Formula & Symmetry & Method & Atomic volume [A^3/atom] & measured \\
\hline
Lu2V2O7 & C2/m & r2SCAN & 13.9 & - \\
Hf2Zr2C3 & C2/m & r2SCAN & 14.6 & - \\
CaPtCd & Pnma & r2SCAN & 22.0 & - \\
RbInO & C2/m & r2SCAN & 25.3 & - \\
BaZn2(AsO4)2 & P21/c & HSE06 & 16.2 & volume = 15.90 Å³/atom (diffraction) \\
Sc3AsTe2 & C2/c & r2SCAN & 23.8 & - \\
Sr3P2O2S6 & P-3 & HSE06 & 22.9 & - \\
ordered Ba0.5Sr0.5Sm2O4 & Pmc21 & r²SCAN+rVV10 & 15.8 & - \\